Computed values

monoclinic Tl2In3P3S3 (Pm)
functional: PBEsol+D3
volume: 25.8 Å³ per atom

trigonal ordered Ga0.25Al0.75N (P3m1)
functional: LDA
volume: 10.5 Å³ per atom

trigonal TiMo2Se6 (P3m1)
functional: r2SCAN+D3(BJ)
volume: 20.9 Å³ per atom

PbNb2O6 (C2/m)
functional: vdW-DF-C09
volume: 14.7 Å³ per atom
observed: PbNb2O6 (R3m): volume = 13.62 Å³/atom (diffraction)

TiNiSi4 (R-3m)
functional: GGA-PBEsol
volume: 14.4 Å³ per atom

rhombohedral NaLi2AsBr6 (R-3)
functional: r2SCAN+SOC
volume: 27.1 Å³ per atom

TaPdGe (P-62m)
functional: LDA
volume: 15.3 Å³ per atom

monoclinic InGa3Sb4Se4 (Cm)
functional: HSE06+D3(BJ)
volume: 28.5 Å³ per atom

BaGaGeF (P4/nmm)
functional: LDA
volume: 20.9 Å³ per atom

monoclinic Cs2ThPbS4 (P2/m)
functional: r²SCAN
volume: 32.3 Å³ per atom

orthorhombic Ti3Pt3SnSi2 (Imm2)
functional: r²SCAN
volume: 17.8 Å³ per atom

MnPt5Fe2 (I4/mmm)
functional: HSEsol
remark: not the ground state
volume: 14.4 Å³ per atom

hexagonal La2AgCd3 (P-6m2), P = 1.5 GPa
functional: SCAN
volume: 25.1 Å³ per atom

monoclinic Li2BaI4 (C2/m)
functional: LC-ωPBE
volume: 42.1 Å³ per atom

tetragonal ZnCdSn2Sb4 (I-4)
functional: r²SCAN
volume: 33.2 Å³ per atom

Ca5B3O9F (Cm), +0.75% uniaxial strain along [010]
functional: MACE-MPA-0 (machine-learned potential)
volume: 13.0 Å³ per atom
observed: unstrained Ca5B3O9F (Cm): volume = 12.59 Å³/atom (diffraction)

orthorhombic SrLuCo4Ge4 (Cmmm)
functional: r²SCAN
volume: 16.0 Å³ per atom

orthorhombic ScZn2GaAl (Imm2)
functional: HSE06
volume: 17.3 Å³ per atom

tetragonal ordered TaW0.5Mo0.5 (P4mm)
functional: EAM (force field)
volume: 16.8 Å³ per atom

orthorhombic Ba2CuO3 (Immm)
functional: GGA-PBEsol
volume: 16.5 Å³ per atom

monoclinic Nb3C2 (C2/m)
functional: GGA-PBEsol
volume: 12.9 Å³ per atom

monoclinic TiRh (P2/m)
functional: HISS
volume: 14.5 Å³ per atom
observed: TiRh (P4/mmm): volume = 14.60 Å³/atom (diffraction)

tetragonal GaPO4 (I-4), uniaxial [110] strain of +1.5%
functional: vdW-DF3-opt2
volume: 14.5 Å³ per atom
observed: unstrained GaPO4 (P3121): volume = 12.60 Å³/atom (173 K, diffraction)

Ti2Si3C5 (I-4m2)
functional: GGA-PBEsol
volume: 11.3 Å³ per atom

Ta2GaC MAX phase
functional: r²SCAN
volume: 14.2 Å³ per atom

rhombohedral GaAl3BAs5 (R3m), (0001) plane strained biaxially by -1.5%
functional: HSE06
volume: 20.6 Å³ per atom

rhombohedral RbLi2Sb (R-3m)
functional: HSE12
volume: 29.8 Å³ per atom

hexagonal ordered Si0.5Sn0.5 (P-6m2), (0001) plane strained biaxially by +0.8%
functional: HSE06
volume: 27.4 Å³ per atom

WMoRhAg (Pmmm)
functional: MACE-MPA-0 (machine-learned potential)
volume: 15.6 Å³ per atom

cubic Pd3Hf (Pm-3m)
functional: LDA
volume: 15.1 Å³ per atom
observed: Pd3Hf (P63/mmc): volume = 15.57 Å³/atom (diffraction)

cubic Co4N (Pm-3m), (001) plane strained biaxially by +0.8%
functional: rVV10
volume: 10.6 Å³ per atom

monoclinic RhCuTe4 (P2/m), uniaxial [100] strain of +1.6%
functional: r²SCAN
volume: 26.1 Å³ per atom